DFT results

Ga3PAs2 (space group P3m1, #156) by PET-OMAD-S (machine-learned potential) => compression modulus 68 GPa
AlB5P6 (space group Cm, #8), -0.8% uniaxial strain along [100] by PBE => me* 0.32 m₀
fluorite-type magnesium fluoride (space group Fm-3m, #225), at 4 GPa by r2SCAN => calculated bandgap 7.6 eV [measured: MgF2 (P42/mnm) at ambient pressure: band gap = 12.0 eV]
full-Heusler Co2MnSi by PBEsol => lattice parameter a 5.560 Å, theoretical density 7.765 g cm⁻³, avg. NN distance rNN 2.407 Å [measured: a = 5.66 Å (L2_1)]
CrLiCsO3 (space group Cmcm, #63) by PBE+U => lattice parameter a 5.523 Å, b-axis length 13.51 Å, lattice constant c 5.463 Å
ordered W0.5Mo0.5S2, freestanding sheet, -0.75% uniaxial strain along a shortest lattice vector by GFN1-xTB (tight binding) => me* 0.50 m₀
GaB3N2P2 (space group Amm2, #38), at 4.5 GPa by PBEsol => lattice parameter a 3.043 Å, b-axis length 6.048 Å, lattice constant c 8.760 Å, theoretical density 3.958 g cm⁻³, avg. NN distance rNN 1.759 Å, shortest N nearest-neighbour distance 1.615 Å
Pb3ZrTi2O9 (space group Pmm2), -1% biaxial strain in the (001) plane by r2SCAN (remark: doubtful) => mh* (harmonic average over directions) 0.541 m₀
rock-salt tin monosulfide by r2SCAN => atomic volume 25 Å³/atom [measured: volume = 24.39 Å³/atom (diffraction)]
SnHgAu2 (space group P-6m2, #187) by r2SCAN (remark: doubtful: it includes the strain energy of another functional's geometry) => ΔEf 0.0 eV atom⁻¹
cubic SrTiO3 (space group Pm-3m), +1% biaxial strain in the (001) plane by GW (G0W0@LDA) => calculated min. direct gap 3.694 eV [measured: unstrained SrTiO3 (Pm-3m): smallest direct gap = 3.85 eV (spectroscopic ellipsometry at room temperature)]
Au2In (space group P63/mmc) by PBE (remark: doubtful: it includes the strain energy of another functional's geometry) => ΔEf -0.1 eV atom⁻¹
HfNbN2 (space group C2/m), +2.4% uniaxial strain along [100] by PBE => calculated bandgap 0.0 eV
Ga4InPSb4 (space group R3m, #160) by PET-OMat-S (machine-learned potential) => atomic volume 29 Å³/atom
WMoS3Te (space group P3m1) by PET-OMat-S+D3(BJ) (machine-learned potential) => atomic volume 19 Å³/atom
ordered GeS0.5Se0.5 (space group R-3m, #166) by revPBE => lowest Γ-point phonon frequency excluding acoustic modes (imaginary reported as negative) -102.2 1/cm